With BEEF-vdW, we obtain for a Fe atom occupying a Co lattice site (FeCo) (next to 8 Co and 4 Rh) in Co5 Rh4 (space group I4/mmm) (1 in 15) (remark: doubtful: it includes the strain energy of another functional's geometry) a ΔE_sub of -0.10 eV.
Calculations on a neutral Ag monovacancy (VAg) in Ag6 Ba2 Sr1 (space group P-31m) (27-atom cell) with GGA-PBEsol yield a density of states N(E) averaged over approximately E_F ± 0.4 eV of 0.426 states/eV per atom.
Calculations on a neutral Te monovacancy (VTe) (site 3 of 3) in Hf2 S5 Te3 Zr2 (space group P1) (24-atom cell, from the pure elements) with rVV10 (remark: doubtful: it relaxed to a cell whose proportions differ from the given one's by over 8%) yield a formation energy E_f of 2.76 eV.
Calculations on the (11-20) face of Ca1 Si2 Sr1 Zn2 (space group P-3m1) (6.3 Å film) with PET-OMat-S (machine-learned potential) yield an E_surf of 1.01 J m-2.
With r²SCAN, we obtain for Ag3 Al2 Ga1 S6 (space group P31m) a Debye temperature (elastic) of 322.1 K.
With optB88-vdW, we obtain for RuPtAl2 (space group P4/mmm) a density of states N(E) averaged over approximately E_F ± 0.4 eV of 0.193 states/eV per atom.
With r2SCAN+rVV10, we obtain for a Te atom occupying a Br lattice site (TeBr) in As3 Br1 O6 Pb2 (space group P2_1/m) (1 in 4) a ΔE_sub of 2.69 eV.
Calculations on Cr5 Mn1 Rh6 (space group Cmmm) with GGA-PBEsol (remark: not the ground state; doubtful) yield a lattice parameter a of 3.724 Å, a unit-cell edge length b of 11.27 Å and a lattice constant c of 7.225 Å.
With AM05, we obtain for a neutral Li monovacancy (VLi) in Li1 O1 (space group P4_2/mnm) (32-atom cell) a net μ_spin per cell of 0.999 μ_B and a maximum site-projected spin moment of 0.223 μ_B.
With r²SCAN, we obtain for Re substituting for In in InBi (space group P4/nmm) (12.5% Re) a density of states N(E) averaged over approximately E_F ± 0.4 eV of 0.630 states/eV per atom.
With r2SCAN+D3(BJ), we obtain for a neutral Nb monovacancy (VNb) (14-fold site) in In1 Nb3 (space group P4/mmm) (32-atom cell) a density of states N(E) averaged over approximately E_F ± 0.4 eV of 0.669 states/eV per atom.
With PET-OMAD-S (machine-learned potential), we obtain for Au1 Ge3 Pd3 Sn1 Sr2 (space group Cm) a heat of formation of -0.68 eV/atom.
As measured, Ag1 C6 F5 (Cmcm) has a = 9.87, b = 11.4, c = 5.612 Å (173 K, diffraction, on the paper's own axes). With HSE06+D3, we obtain for Ag1 C6 F5 (space group Cmcm) a unit-cell edge length b of 11.36 Å and a lattice constant c of 5.668 Å.
Calculations on the (0 1 0) face of Al5 Cu2 Ir2 Ni1 (space group Amm2) (4.2 Å film) with HISS yield a density of states N(E) averaged over approximately E_F ± 0.2 eV of 0.327 states/eV per atom.
With SevenNet-l3i5 (machine-learned potential), we obtain for a sheet of VTe3 (space group P21/m) (1 layer) (remark: doubtful: it includes the strain energy of another functional's geometry) a heat of formation of -0.20 eV/atom.
Calculations on a neutral Te monovacancy (VTe) (next to 3 Sb) in Bi1 Sb2 Te3 (space group P-3m1) (48-atom cell, from the pure elements) with r2SCAN+D4 (remark: doubtful: it includes the strain energy of another functional's geometry) yield a formation energy E_f of 1.83 eV.